* ordered Si0.5Sn0.5 (P3m1), biaxially strained by +1.5% in the (0001) plane: DFT-PBE calculated band gap 0.0 eV
* WZ GaAs, (0001) biaxial strain, ε∥ = +2.4%, ε⊥ = 0: DFT (r2SCAN) (remark: without LO-TO splitting) top optical phonon 254 cm-1; vs measured: GaAs (P63mc): highest zone-centre phonon 267 cm⁻¹ (nanostructure, Raman scattering at room temperature)
* cerussite (PbCO3) (Pnma), (001) biaxial strain, ε∥ = +2%, ε⊥ = 0: DFT-PBE (remark: doubtful) hole mass (harmonic mean over directions) 3.224 m_e
* TaNbO5 (tantalum niobium oxide) (Pmm2): HSE06@PBE calculated band gap 3.5 eV
* FeCo2Pt (Cm), -1.5% uniaxial strain along [001]: EAM (force field) energy relative to the unstrained cell 1.896 meV/atom, uniaxial stress, positive in tension -3.400 GPa
* B3N2P (Imm2), -0.8% [100] uniaxial strain: mBJ (remark: doubtful) hole mass (harmonic mean over directions) 0.414 m_e
* CuBr2 (copper bromide) (C2/m), biaxially strained by -0.8% in the (001) plane: GFN1-xTB (tight binding) (remark: doubtful: it relaxed to a cell whose proportions differ from the given one's by over 8%) volume 24 Å³/atom; vs measured: unstrained CuBr2 (C2/m): volume 25.58 Å³/atom (293 K, diffraction)
* Co2Ag (P-3m1): PET-OMat-S (machine-learned potential) volume 13 Å³/atom
* WMoSe4 (P-6m2), +3.6% biaxial strain in the (0001) plane, other dimensions held: GFN1-xTB (tight binding) lowest optical phonon at the zone centre (negative if imaginary) 14.53 cm⁻¹
* ordered In0.5Ga0.25Al0.25N (P3m1), +2.4% [0001] uniaxial strain: DFT-PBEsol lattice constant a 3.314 Å, lattice constant c 11.20 Å, density 5.959 g/cm³, mean distance to the nearest neighbour 2.003 Å, shortest distance from N to its first shell of neighbours 1.907 Å, longest distance from N to its first shell of neighbours 2.212 Å
* HfTiC (R3m), +1% biaxial strain in the (10-10) plane: DFT-PBEsol strain normal to the (10-10) plane -0.522 %
* ordered Sn0.5Ge0.5Te (Cm), biaxially strained by -1% in the (100) plane: PET-OMAD-S (machine-learned potential) energy relative to the unstrained cell 1.117 meV/atom, mean in-plane stress, positive in tension -0.535 GPa
* Sn3N4 (tin nitride) (P31c): mBJ mean electron mass 0.18 m_e
* HfTi2Nb2N5 (hafnium titanium niobium nitride) (R3m): SevenNet-0 (machine-learned potential) (remark: without LO-TO splitting) top optical phonon 552 cm-1
* AlWMo intermetallic (Imm2), under 16 GPa pressure: DFT-PBE longest distance from Mo to its first shell of neighbours 2.835 Å, change in volume -6.293 %
* InBP2 (P3m1): LAK (remark: doubtful: the gap is so narrow that the bands may be crossed or inverted) calculated band gap 0.1 eV